Computed values

We ran PBEsol on Be2Si2N3Sb [C2, no. 5] and found that its bulk modulus is 92 GPa.
When calcium metagermanate perovskite [Pnma, no. 62] (+0.5% strain applied along the [001] axis) is calculated with HSE06, the computed band gap is 3.90 eV.
When Ti2WSi6 [C222, no. 21] is calculated with r2SCAN, the density of states within about 0.2 eV of the Fermi level is 0.261 states/eV per atom, the shear modulus (Hill average) is 149.2 GPa, the Young's modulus (Hill average) is 349.6 GPa, the Poisson's ratio (Hill average) is 0.171, the longitudinal speed of sound in a polycrystal is 7.900 km/s and the transverse speed of sound in a polycrystal is 4.975 km/s.
When ScAl2YO6 [P1, no. 1] is calculated with SevenNet-0 (machine-learned potential) (remark: without LO-TO splitting), the highest zone-center phonon frequency is 739 cm⁻¹.
When CaSr4S5 [I4/mmm, no. 139] is calculated with SevenNet-l3i5+D3(BJ) (machine-learned potential), the elastic constant C44 is 22.05 GPa, the Poisson's ratio (Hill average) is 0.268, the longitudinal speed of sound in a polycrystal is 5.198 km/s, the transverse speed of sound in a polycrystal is 2.927 km/s and the elastic Debye temperature is 327.1 K.
We ran r2SCAN+rVV10 on Ni2BaSi2O7 [I4/mmm, no. 139] (remark: not the ground state) and found that its net magnetic moment is 0.33 μB per atom.
We ran LDA on Nb3SeS8 [C2/m, no. 12] and found that its density of states within about 0.4 eV of the Fermi level is 0.547 states/eV per atom.
When TlMgRbF4 [I4mm, no. 107] ((001) plane strained biaxially by +1.2%) is calculated with PBEsol, the energy relative to the unstrained cell is 1.347 meV/atom and the mean in-plane stress, positive in tension is 1.081 GPa.
When NaRb5SOTe [P4mm, no. 99] is calculated with HISS, the mean electron effective mass is 0.45 electron masses.
When GeSiO4 [Cmmm] is calculated with PBEsol0, the computed band gap is 5.95 eV.
When GaInCu2O4 [Pnnm, no. 58] is calculated with PBEsol, the bulk modulus is 149 GPa.
We ran rev-vdW-DF2 on W3Te4S2 [P1, no. 1] (remark: doubtful: it includes the strain energy of another functional's geometry) and found that its formation energy is -0.33 eV per atom.
When ZnHgS2 [I-42d] is calculated with Stillinger-Weber (force field), the elastic constant C44 is 27.31 GPa, the highest zone-centre vibration of the computed cell is 448.8 cm⁻¹, the Poisson's ratio (Hill average) is 0.360, the longitudinal speed of sound in a polycrystal is 4.148 km/s, the transverse speed of sound in a polycrystal is 1.939 km/s and the elastic Debye temperature is 230.8 K.
When Al3Nb4 [P6/mmm, no. 191] is calculated with PBEsol, the density of states within about 0.2 eV of the Fermi level is 0.948 states/eV per atom.
We ran PBEsol+D3(BJ) on Cd3Hg2Se5 [R3m] (-0.5% biaxial strain in the (10-10) plane) and found that its energy relative to the unstrained cell is 0.240 meV/atom and its mean in-plane stress, positive in tension is -0.294 GPa.
When Pt6ScY2Ca3 [C2, no. 5] is calculated with r2SCAN, the computed band gap is 0.00 eV.
When CdGeSe2 [P4/mmm] is calculated with MS2, the formation energy is -0.32 eV per atom.
Measurements on InS (Pnnm) find a highest zone-centre phonon of 317.6 cm⁻¹ (single crystal, 300 K, Raman scattering). When InS (indium monosulfide) [Pnnm, no. 58] is calculated with PBEsol (remark: without LO-TO splitting), the highest zone-center phonon frequency is 319 cm⁻¹.
When Al3Ga2P3As2 [R3m, no. 160] is calculated with HSE06, the volume is 21.4 Å³ per atom.
We ran r2SCAN on AuPtLaAg [R3m, no. 160] and found that its formation energy is -0.69 eV per atom.
When ZnPb3SeTe3 [Amm2, no. 38] is calculated with r2SCAN, the lattice constant a is 4.463 Å, the lattice constant b is 12.07 Å, the lattice constant c is 9.834 Å, the density is 7.198 g/cm³, the mean distance to the nearest neighbour is 2.807 Å and the mean distance from Pb to its 2 nearest neighbours is 2.965 Å.
When AlInTe2 [C2/m, no. 12] is calculated with LDA, the volume is 34.6 Å³ per atom.
We ran PBEsol on NiLiPd6Pt4 [I4/mmm, no. 139] and found that its density of states within about 0.4 eV of the Fermi level is 1.364 states/eV per atom, its spin polarisation near the Fermi level is -9.50 %, its shear modulus (Hill average) is 67.97 GPa, its Young's modulus (Hill average) is 183.6 GPa, its elastic constant C11 is 273.0 GPa and its elastic constant C12 is 184.7 GPa.
When Hf4ZnO2S [P-6m2] is calculated with r2SCAN, the density of states within about 0.2 eV of the Fermi level is 0.604 states/eV per atom.